Computed values

1. GaKS2 (space group I-42d, tetragonal): r2SCAN meta-GGA cell volume per atom 25.2 A^3/atom
2. G-phase Al12Mn, +1.5% biaxial strain parallel to (001): HSE06 hybrid DFT calculated energy band gap 0.00 eV
3. AlAgS2 (space group P3m1, trigonal): r2SCAN meta-GGA calculated direct gap Eg,dir 2.397 eV [expt.: AlAgS2 (chalcopyrite, I-42d): band gap 3.13 eV]
4. VBa2O3 (space group C2/m, monoclinic): PET-OMat-S (machine-learned potential) modulus of rigidity (Hill average) 45.76 GPa, Hill Young's modulus EH 116.3 GPa, frequency of the highest optical mode at Γ in the computed cell 424.9 cm^-1, VRH Poisson's ratio 0.271, longitudinal wave speed cL in a polycrystal 4.947 km/s, transverse sound velocity vt of the polycrystalline aggregate 2.772 km/s
5. ZnPbSSe (space group Cm, monoclinic): r2SCAN meta-GGA (remark: doubtful: it includes the strain energy of another functional's geometry) formation enthalpy -0.64 eV atom⁻¹
6. AuAgAl2O4 (space group P-6m2, hexagonal): HSE12s calculated energy band gap 1.65 eV
7. TaMo2VSe8 (space group P3m1, trigonal), uniaxially strained by +1.5% along [11-20], zero transverse strain: rev-vdW-DF2 D(E) averaged from about 0.4 eV below to about 0.4 eV above EF 0.324 states/eV per atom, spin polarization P close to the Fermi level -11.03 %, maximum site-projected spin moment 0.878 μ_B, ΔE vs. the undeformed cell 2.177 meV per atom, uniaxial stress (tension positive) 2.271 GPa
8. Au7Si (space group Fm-3m, cubic): PET-OMat-S (machine-learned potential) cell volume per atom 17.7 A^3/atom
9. Al4BAs3Sb2 (space group Cm): DFT (PBEsol) (remark: without LO-TO splitting) ω_max(Γ) 577 cm^-1
10. Pd2Ni2Pt4Li (space group Imm2, orthorhombic): PET-OMat-S (machine-learned potential) modulus of rigidity (Hill average) 73.08 GPa, Hill Young's modulus EH 192.7 GPa, VRH Poisson's ratio 0.319, longitudinal wave speed cL in a polycrystal 4.329 km/s, transverse sound velocity vt of the polycrystalline aggregate 2.233 km/s, Debye temperature from elastic constants 308.4 K
11. CO2 (space group R-3m), at 0.5 GPa: r2SCAN+D3(BJ) calculated direct gap Eg,dir 8.252 eV
12. 2H-NiSrO3, under uniaxial strain of +3% in the [1-100] direction: r2SCAN+rVV10 (remark: doubtful) effective mass of electrons 1.43 mₑ
13. Bi3In5S3 (space group Pmm2, orthorhombic): r2SCAN meta-GGA calculated energy band gap 0.00 eV
14. MgPd5Ag2 (space group I4/mmm): MS1 D(E) averaged from about 0.2 eV below to about 0.2 eV above EF 0.767 states/eV per atom
15. ordered Si0.5Ge0.5 (space group P-6m2, hexagonal), +1.5% equibiaxial strain in (10-10), other strain components zero: GFN1-xTB (tight binding) (remark: without LO-TO splitting) ω_max(Γ) 339 cm^-1 [expt.: Si0.5Ge0.5 (diamond-type random alloy, Fd-3m): highest zone-centre phonon 490 cm⁻¹ (film, 300 K, Raman scattering)]
16. Li8Ag (space group I4/mmm, tetragonal): PET-OMat-S (machine-learned potential) modulus of rigidity (Hill average) 7.85 GPa, Hill Young's modulus EH 20.49 GPa, stiffness matrix element C11 30.44 GPa, stiffness matrix element C12 7.00 GPa, stiffness matrix element C13 14.91 GPa, stiffness matrix element C33 22.89 GPa
17. NaCdI3 (space group R-3): MACE-MPA-0 (machine-learned potential) stiffness matrix element C44 4.67 GPa, VRH Poisson's ratio 0.370, longitudinal wave speed cL in a polycrystal 2.251 km/s, transverse sound velocity vt of the polycrystalline aggregate 1.021 km/s, Debye temperature from elastic constants 102.1 K
18. Hg2PbSSe2 (space group Cmc21, orthorhombic): mBEEF calculated energy band gap 1.56 eV
19. C6H12O6Re2S2 (space group P-1), at 4 GPa: HSE06 hybrid DFT (remark: doubtful) effective mass of electrons 2.21 mₑ
20. FeLaSi3 (space group I4mm, tetragonal), under uniaxial strain of -3% in the [110] direction: r2SCAN meta-GGA D(E) averaged from about 0.2 eV below to about 0.2 eV above EF 0.434 states/eV per atom, ΔE vs. the undeformed cell 9.239 meV per atom, uniaxial stress (tension positive) -6.025 GPa
21. ZnCa3O (space group Pm-3m, cubic), +1% biaxial strain parallel to (110): BEEF-vdW D(E) averaged from about 0.2 eV below to about 0.2 eV above EF 0.619 states/eV per atom, ΔE vs. the undeformed cell 1.216 meV per atom, average in-plane stress (tensile positive) 0.926 GPa
22. GaV2C MAX phase, +2.4% biaxial strain parallel to (10-10): HSE06 hybrid DFT cell volume per atom 12.0 A^3/atom
23. Ga5In2N5Sb2 (space group R3m, rhombohedral): HSE06 hybrid DFT calculated energy band gap 0.00 eV
24. Fe17Y2C3 (space group R-3m, rhombohedral): DFT (PBE) maximum site-projected spin moment 2.620 μ_B
25. HfFeRhIn (space group F-43m), on the lattice of HfFeRhAl: LDA (VWN) calculated energy band gap 0.00 eV
26. ordered In0.6Ga0.4As0.2Sb0.8 (space group R3m, rhombohedral), +0.5% biaxial strain parallel to (0001): DFT (PBEsol) cell volume per atom 31.1 A^3/atom
27. BiRb2CsO4 (space group I-42m, tetragonal): DFT (PBEsol) formation enthalpy -1.25 eV atom⁻¹
28. PtCoW2 (space group Pmmm, orthorhombic): r2SCAN+SOC total magnetic moment per atom 0.26 Bohr magnetons per atom
29. monoclinic CBr4 (space group C2/c), at 4 GPa: r2SCAN+rVV10 effective mass of electrons 1.66 mₑ
30. AlOsRuZr (space group F-43m, cubic): DFT (PBEsol) (remark: without LO-TO splitting) ω_max(Γ) 295 cm^-1
31. SnGaPt4Y4 (space group P4/mnc, tetragonal): PET-OMAD-S (machine-learned potential) modulus of rigidity (Hill average) 31.33 GPa, Hill Young's modulus EH 85.40 GPa, frequency of the highest optical mode at Γ in the computed cell 199.9 cm^-1, E − E(P4/m ordering) -0.912 meV per atom, VRH Poisson's ratio 0.363, longitudinal wave speed cL in a polycrystal 3.723 km/s
32. W2Ti2C3 (space group R-3m, rhombohedral): PET-OMat-S (machine-learned potential) (remark: doubtful: the cell is unstable against strain in DFT) incompressibility 180 GPa